Simulation summary

crystal	space group	case	method	remark	result	measured
Ga2TlLi3O6	Cmc21	-	r²SCAN+rVV10	-	computed band gap E_g 1.42 eV	-
α-cristobalite SiO2	P41212	(101) surface	r2SCAN meta-GGA	-	VBM depth below vacuum 8.62 eV	SiO2 (amorphous): ionisation energy 9.4 eV
zinc-blende AlP	F-43m	(110) surface	band alignment (HSE06, as a correction to r²SCAN+rVV10)	-	HSE06 driving force for photocatalytic H₂ evolution at pH 7 0.10 eV; depth of the valence band edge below the water oxidation level at pH 7 with the HSE06 hybrid functional 0.94 eV; limiting overpotential available for splitting neutral water on the most stable crystal face at the HSE06 level 0.10 eV	-
AuAgO2(111) slab	P21/c	-	r2SCAN meta-GGA	-	surface energy σ 0.96 J/m2	-
Ra2CeOsO6	Fm-3m	-	r²SCAN+U	-	highest magnetic moment on any atom 1.01 Bohr magnetons; μ_0M 0.00 T; energy gain of the FM state over the most stable alternative spin configuration -14 meV per magnetic atom	-
Nb3NaN4	P-3m1	-	r2SCAN meta-GGA	-	mass per unit volume 6.61 g cm⁻³; energy relative to competing phases 118 meV/atom; E_coh 5.98 eV/atom; DOS(E_F) 0.03 per eV per atom	-
Mo2CrMn2O12(100) slab	Pbcn	-	r2SCAN meta-GGA	-	VBM depth below vacuum 7.22 eV	-
ZnSm2BaSe5	I4/mcm	-	r²SCAN+rVV10	-	heat of formation -1.94 eV/atom	-
AlBeMgCuS4	Pc	-	HSE06 hybrid DFT	-	computed E_g (direct) 4.12 eV	-
Ta2BiAg3Cs6Te12	Fddd	-	r²SCAN+rVV10	-	heat of formation -0.72 eV/atom	-
NdScB2O6(01-12) slab	R-3	against: SiC	HSE06, as a correction to r²SCAN	4f levels left out	HSE06-calculated ionization energy (IE) 8.79 eV; E_vac − E_C (HSE06) 2.32 eV	-
TaGeSi	P6122	-	r2SCAN meta-GGA	-	net magnetic moment μ 0.00 μB per atom	-
PdCd7Ag16Si8Se24S8	Cm	-	r2SCAN meta-GGA	or more	largest principal effective mass of holes 50 m_0	-
Hf2Ba5S11	P1	-	r²SCAN+rVV10	-	net magnetic moment μ 0.00 μB per atom	-
GaZn2CuS4	I-42m	-	HSE06 hybrid DFT	-	computed E_g (direct) 2.63 eV; bandgap calculated with spin–orbit coupling (SOC) 2.63 eV	-
chalcopyrite ZnGeAs2	I-42d	-	r2SCAN meta-GGA	-	volume per atom 22.5 Å3/atom	volume 22.40 Å³/atom (diffraction)
HfZr4C4	I4/m	-	r2SCAN meta-GGA	-	volume per atom 14.5 Å3/atom	-
InCuBa2O3Te	P4/nmm	-	r²SCAN+rVV10	-	volume per atom 19.3 Å3/atom	-
InPbGe4N7	P31c	-	r2SCAN meta-GGA	-	volume per atom 12.9 Å3/atom	-
Al3CuPN5(102) slab	P21	-	r2SCAN meta-GGA	-	surface energy σ 1.96 J/m2	-
Ir6ZnGa4Al	Immm	-	r2SCAN meta-GGA	-	mass per unit volume 15.44 g cm⁻³; energy relative to competing phases 1 meV/atom; E_coh 5.48 eV/atom; DOS(E_F) 0.13 per eV per atom	-
AlCuSi2P4	I-4	-	r2SCAN meta-GGA	-	computed E_g (direct) 1.23 eV	-
SrO	P-3m1	-	r2SCAN meta-GGA	-	heat of formation -2.95 eV/atom	SrO (Fm-3m): formation enthalpy -592 kJ/mol (298 K)
Hf2ThS6	P-31m	-	r²SCAN+D4	-	mass per unit volume 5.70 g cm⁻³; energy relative to competing phases 101 meV/atom	-
Al3Ir4CsGe	P4/nmm	-	r²SCAN+rVV10	-	heat of formation -0.78 eV/atom	-
PdLa6I8	R-3	V_I[0] center	r²SCAN+rVV10	-	M_tot(with vacancy) − M_tot(pristine) 1.86 Bohr magnetons	-
MgGaBr3	Pnma	-	r2SCAN meta-GGA	-	mass per unit volume 3.85 g cm⁻³; energy relative to competing phases 57 meV/atom; E_coh 2.94 eV/atom	-
CaNa3OF3	Pm-3m	-	r2SCAN meta-GGA	-	mass per unit volume 2.98 g cm⁻³; energy relative to competing phases 261 meV/atom; E_coh 4.11 eV/atom	-
Hf2CsOTe2	P4/mmm	-	r²SCAN+rVV10	-	specific surface energy of the easiest face in its most favourable termination 0.35 J/m2	-
zinc blende InAs	F-43m	-	the study of doping limits (r²SCAN+rVV10, against HSE06's band edges)	-	Fermi-level limit for hole doping, measured upward from the top of the valence band -0.75 eV; n-type doping limit below the conduction band minimum -1.22 eV	-
Zr15GeO32	P1	-	r2SCAN meta-GGA	-	mass per unit volume 5.76 g cm⁻³; energy relative to competing phases 25 meV/atom; E_coh 7.35 eV/atom	-
Ba2TiO5	P212121	-	HSE06 hybrid DFT	-	computed E_g (direct) 5.78 eV; bandgap calculated with spin–orbit coupling (SOC) 5.74 eV	-